ordered Cd0.4Hg0.4Zn0.2Se (R3m), biaxial ε_∥ = -1.2%, (10-10) plane by Stillinger-Weber (force field) → mean atomic volume 26.4 Å³/atom
LuIrCoIn (F-43m) by DFT (PBEsol) → density of states within about 0.2 eV of the Fermi energy 0.424 states/eV per atom, mean Fermi speed 3.052 10⁵ m/s, shear modulus (VRH average) 68.12 GPa, modulus of elasticity (Hill average) 178.9 GPa, elastic modulus C11 221.1 GPa, elastic modulus C12 128.8 GPa
BaSrBiTaO6 (Cm) by r2SCAN meta-GGA → CBM effective mass 0.63 m_0
NbFeP (F-43m) by revTPSS → hole eff. mass (directional harmonic avg.) 0.882 m_0
LaAgPt2Al2 (Cccm) by mBEEF → mean atomic volume 18.4 Å³/atom
mazorite (Ba3P2O8), under +6.75% shear between [1-100] and [11-20] by mTASK → calculated VBM–CBM gap 7.53 eV
PtNi2Co3 (P4/mmm) by MACE-MPA-0 (machine-learned potential) → frequency of the lowest Γ-point optical mode (negative values denote imaginary frequencies) 82.65 cm-1
Mg3VO4 (Cmmm) by PET-OMat-S (machine-learned potential) (remark: not the ground state) → mean atomic volume 10.0 Å³/atom
Zn3CoN (P4/mmm) by r2SCAN meta-GGA (remark: without LO-TO splitting) → highest phonon wavenumber at q = 0 (without LO–TO splitting) 733 cm-1
Pb2SSe (I41/amd), at 2 GPa by HSE06 hybrid DFT → mean atomic volume 27.0 Å³/atom
PdPt5Ag2 (Immm), uniaxial strain ∥ [001]: -0.8% by EAM (force field) → mean atomic volume 15.0 Å³/atom
wolframite-type GaTaO4 (P2/c), biaxial ε_∥ = -2.4%, (001) plane by DFT (PBEsol) → frequency of the lowest Γ-point optical mode (negative values denote imaginary frequencies) 114.2 cm-1
YAg2In (I4/mmm) by TM → mean atomic volume 20.5 Å³/atom [experiment: YAg2In (Fm-3m): volume 20.66 Å³/atom (diffraction)]
ordered Mg0.5Hg0.5O (R-3m), external pressure of 16 GPa by GW (G₀W₀@PBE) → calculated direct band gap 3.104 eV
GeSi2 (C2/m) by r2SCAN meta-GGA → bulk modulus B_0 90 GPa
SrMgZnGa2 (I-4m2), +1.5% biaxial strain in the (110) plane by r2SCAN meta-GGA → density of states within about 0.2 eV of the Fermi energy 0.414 states/eV per atom, elastic strain energy 3.073 meV/atom, average in-plane stress (σ_xx + σ_yy)/2 (tensile > 0) 1.484 GPa